crystal & space group & case & theory & remark & result & expt. \\
\hline
V4AgS8 & I-4m2 & (001) surface, 14.4 Å film & r²SCAN & - & net magnetic moment 0.4 μB/atom & - \\
orthorhombic Cr₂B & - & - & r²SCAN+rVV10 & - & density of states within about 0.4 eV of the Fermi level 0.752 states/eV per atom & - \\
Sc₅GaTe₄ & I4/m & - & GGA-PBEsol & - & volume 24 Å³/atom & - \\
Mg₇Sb & P6̄m2 & In-for-Mg substitution (In(Mg)) (site 2 of 3), 1/42 substitution & rSCAN & doubtful: it includes the strain energy of another functional's geometry & substitution energy -0.4 eV & - \\
(1 1 0) InAl₅ surface & P4/mmm & t_film = 8.3 Å & r²SCAN & doubtful & density of states within about 0.2 eV of the Fermi level 0.393 states/eV per atom & - \\
Fe₄Ni₃ & R3m & - & EAM (force field) & - & lowest optical phonon at the zone centre (negative if imaginary) 59.27 cm⁻¹ & - \\
In₂Ga₄TeS₃Se₂ & Cm & - & r²SCAN+D3(BJ) & - & mean electron effective mass 0.27 m_e & - \\
Ba2AgO2F & R-3m & - & AM05 & - & theoretical band gap 2.7 eV & - \\
(1 0 0) BaCaPt surface & P4/nmm & t_film = 7.1 Å & HSE & doubtful: it includes the strain energy of another functional's geometry & surface energy 0.4 J/m2 & - \\
WN & I4₁md & - & HSE & - & volume 10 Å³/atom & WN (P-6m2): volume 10.23 Å³/atom (diffraction) \\
(1 1 0) Cs₂SeCl₆ surface & Fm3̄m & t_film = 14.5 Å & HSE12s & - & electron affinity 3.7 eV & - \\
SrIn₆Ga₂ & P4/mmm & neutral H interstitial (Hᵢ), 36-atom supercell, elemental reference states & HSE & doubtful: it includes the strain energy of another functional's geometry & formation energy 0.8 eV & - \\
MgHfZn2 & Fm-3m & (110) surface, 9.1 Å film & r²SCAN+SOC & - & work function 4.4 eV & - \\
Nb₆PtGe & Pm3̄ & neutral missing Pt atom (v(Pt)), 32-atom supercell, elemental reference states & rMS-RPBEl & doubtful: it includes the strain energy of another functional's geometry & formation energy 4.8 eV & - \\
InGa2AsSb2 & Imm2 & (100) surface, 8.6 Å film & HSE & - & mean distance to the nearest neighbour 2.549 Å; distance between the film's outermost nuclei 7.140 Å; shortest distance between two atoms 2.429 Å & - \\
Ti₄SiC₂Sb & P6̄m2 & - & r²SCAN & - & volume 14 Å³/atom & - \\
Y3Sc2InN6 & C2/m & Zr substituting for Y (site 1 of 2), 1 in 9 & HSE & - & substitution energy -0.4 eV & - \\
Ge2CSn3Si2 & Cm & - & HSE & - & hole mass (harmonic mean over directions) 0.117 m_e & - \\
RbScCr₂O₈ & C2/m & neutral Cr self-interstitial (Crᵢ), 36 atoms per supercell & PBEsol+U & - & net spin moment of the cell 6 μB; largest spin moment on one atom 3.137 μB & - \\
GaSe₂ & P1̄ & sheet, 4-layer-thick film & r²SCAN+D3(BJ) & - & cleavage energy 0.3 J/m2 & - \\
Mn₂ZrGe₂ & - & (100) film, ~8 Å thick, indexed on the ordered crystal's axes, outermost Mn replaced by Ni & r²SCAN & doubtful & work function 4.4 eV & - \\
MgZn₂Cd₃SeSTe₄ & Cm & - & SG4 & doubtful: it includes the strain energy of another functional's geometry & energy of mixing from Mg3Cd3SeSTe4 and Zn3Cd3SeSTe4 in the Cm structure 7.025 meV/atom & - \\
Ba2SrRuSb2O6 & P-3m1 & - & GGA-PBEsol & - & volume 16 Å³/atom & - \\
ordered In₁.₅Al₀.₅O₃ & P6̄m2 & Se-for-O substitution (Se(O)) (next to 4 In), 1/18 substitution & HSE & doubtful: it includes the strain energy of another functional's geometry & substitution energy 2.6 eV & - \\
SrCu₂SnSb₂ & P3̄m1 & Ge-for-Sb substitution (Ge(Sb)), 1/8 substitution & r²SCAN & - & substitution energy 0.5 eV & - \\
MnPdP & P31m & neutral missing P atom (v(P)) (9-fold site), 27 atoms per supercell & HISS & - & density of states within about 0.4 eV of the Fermi level 0.284 states/eV per atom; spin polarisation near the Fermi level 6.94 %; net spin moment of the cell 35.2 μB; largest spin moment on one atom 4.085 μB & - \\
Sr₆Ga₅N & R3̄c & In-for-Ga substitution (In(Ga)) (3-fold site), 1/10 substitution & r²SCAN & - & density of states within about 0.4 eV of the Fermi level 0.401 states/eV per atom & - \\
(101̄0) Mn₃Rh₂Pt surface & P3̄m1 & t_film = 3.7 Å & HSE & doubtful: it includes the strain energy of another functional's geometry & surface energy 2.0 J/m2 & - \\
Ti2IrCo2PtAl2 & P-4m2 & neutral Ti-on-Al antisite, 32-atom cell, from the pure elements & GGA-PBEsol & - & formation energy 0.9 eV & - \\
Cs3MnO3 & P1 & Rb substituting for Cs (5-fold site), 1 in 12 & GW (G₀W₀@r²SCAN) & - & theoretical widest gap near the Fermi level 3.074 eV; theoretical gap between filled and empty levels 3.074 eV & - \\
Ni₅Ga₂Sb & I4/mmm & - & r²SCAN & - & formation energy -0.2 eV/atom & - \\
Ta4Co5 & I4/mmm & (100) surface, 16.0 Å film & r²SCAN & - & work function 4.0 eV & - \\